DFT results

Task: estimate the PBE0@PBE result for Ga2AlN3 (#156) (+4.5% [1-100]/[0001] shear strain).
Answer: computed Eg 3.98 eV
In experiments on Ga2AlN3 (alloy, P63mc), the band gap is 4.09 eV (film, photoluminescence peak).

Task: estimate the r2SCAN meta-GGA result for La2CdSn (#38).
Answer: density of states within about 0.2 eV of the Fermi energy 1.158 states/eV per atom and average electron speed at the Fermi level 1.860 10⁵ m/s

Task: estimate the SCAN result for ordered Sn0.25Si0.25Ge0.5 (#115).
Answer: computed lowest direct bandgap 0.214 eV

Q: What does DFT-LDA give for ordered YSc0.5Al0.5N2 (#166) (remark: without LO-TO splitting)?
A: The ω_max(Γ) is 651 cm^-1.

Task: estimate the r2SCAN meta-GGA result for ordered Cs0.5Rb0.5SnBr3 (#123) (under biaxial strain of +2% in the (100) plane).
Answer: computed lowest direct bandgap 0.798 eV

Q: What does PET-MAD-S 1.6 (machine-learned potential) give for YScInN3 (P3m1)?
A: The C44 is 88.44 GPa, the polycrystalline Poisson's ratio ν (Hill average) is 0.246, the longitudinal sound velocity vl (polycrystalline) is 7.081 km s⁻¹, the transverse elastic wave velocity in the polycrystal is 4.109 km s⁻¹ and the Debye temperature derived from elastic moduli is 580.2 K.

Task: estimate the r2SCAN meta-GGA result for LiMoP2O8 (P3).
Answer: maximum spin magnetic moment on a single atom 0.936 μ_B

Task: estimate the DFT (PBEsol) result for ordered Sn0.5Si0.5C (#156).
Answer: volume per atom 13.1 Å3/atom

Task: estimate the DFT (PBE) result for zinc-blende AlP (F-43m).
Answer: cell length a 5.505 Å, crystallographic density Dx 2.307 g/cm³, average nearest-neighbour interatomic distance 2.384 Å and shortest Al nearest-neighbor distance 2.384 Å
In the lab, it shows a = 5.451 Å (sphalerite, 298 K) and a density of 2.42 g/cm³.

Task: estimate the HSE06 hybrid DFT result for SrCaPbTiO6 (#82) ((001)-plane biaxial strain: -2.25%, cell clamped out of plane) (remark: doubtful: it includes the strain energy of another functional's geometry).
Answer: E(ε) − E(0) 14.88 meV atom⁻¹

Q: What does vdW-DF2 give for Al2ScN3 (#156) (under uniaxial strain of +4.5% in the [1-100] direction, other dimensions fixed)?
A: The hole eff. mass (directional harmonic avg.) is 2.849 m_0.

Q: What does DFT (PBE) give for CoNiAl2 (#10) (under biaxial strain of -1.5% in the (010) plane)?
A: The density of states within about 0.2 eV of the Fermi energy is 0.702 states/eV per atom, the average electron speed at the Fermi level is 3.438 10⁵ m/s, the DOS spin polarization near EF is -32.33 %, the maximum spin magnetic moment on a single atom is 0.606 μ_B, the E(ε) − E(0) is 4.398 meV atom⁻¹ and the mean in-plane normal stress in the tension-positive convention is -3.873 GPa.

Task: estimate the SevenNet-l3i5 (machine-learned potential) result for ordered Sn0.2Si0.8C (#156) (remark: without LO-TO splitting).
Answer: ω_max(Γ) 880 cm^-1

Q: What does HSEsol give for a sheet of Hf3SnS8?
A: The ionization potential (IP) is 7.20 eV.

Task: estimate the DFT (PBE) result for In5AlAs6 (P3m1).
Answer: crystallographic density Dx 5.093 g/cm³, average nearest-neighbour interatomic distance 2.625 Å, cell length a 4.311 Å, lattice parameter c 21.29 Å and avg. 1NN shell distance (As site) 2.646 Å

Q: What does rSCAN give for GeSb2Se4 (#119)?
A: The volume per atom is 26.1 Å3/atom.